DFT results

MoZn7 (space group Fm-3m) by rev-vdW-DF2 (remark: not checked against measurements) → formation energy per atom -0.01 eV per atom
θ-copper dialuminide (space group #140) by rev-vdW-DF2 → formation energy per atom -0.17 eV per atom [lab value: formation enthalpy -40.2 kJ/mol, or -0.139 eV/atom (θ)]
L12 trinickel silicide by optB88-vdW//rev-vdW-DF2 → formation energy per atom -0.39 eV per atom [lab value: formation enthalpy -35.5 kcal/mol (β', cubic)]
TaC (tantalum monocarbide) (space group #225) by r2SCAN → formation energy per atom -0.72 eV per atom [lab value: formation enthalpy -35 kcal/mol (298 K)]
RhSi (space group Pnma) by optB88-vdW//rev-vdW-DF2 in VASP → formation energy per atom -0.72 eV per atom [lab value: RhSi (P213): formation enthalpy -122.17 kJ/mol]
Co2Al9 (space group #14) by r²SCAN+rVV10//rev-vdW-DF2 → formation energy per atom -0.28 eV per atom [lab value: formation enthalpy -79.2 kcal/mol (298 K)]
V6C5 (space group P3112) by optB88-vdW//rev-vdW-DF2 (remark: not checked against measurements) → formation energy per atom -0.61 eV per atom
ZrB12 (zirconium dodecaboride) (space group #225) by rev-vdW-DF2 (remark: not checked against measurements) → formation energy per atom -0.23 eV per atom
CoBr2 (cobalt dibromide) (space group #164) by r²SCAN+rVV10//rev-vdW-DF2 (remark: not checked against measurements; open d shells are described poorly without a U) → formation energy per atom (from solid Co and Br₂ gas) -0.86 eV per atom
cubic tricobalt tetraoxide by optB88-vdW//rev-vdW-DF2 (remark: not checked against measurements; open d shells are described poorly without a U) → formation energy per atom -1.27 eV per atom [lab value: formation enthalpy -892 kJ/mol (298 K, thermochemical tables)]
VN (vanadium mononitride) (space group #187) by PBEsol on rescaled r²SCAN geometries → formation energy per atom -1.38 eV per atom [lab value: VN (Fm-3m): formation enthalpy -52 kcal/mol (298 K)]
VAl10 (space group #227) by RPBE//rev-vdW-DF2 → formation energy per atom -0.09 eV per atom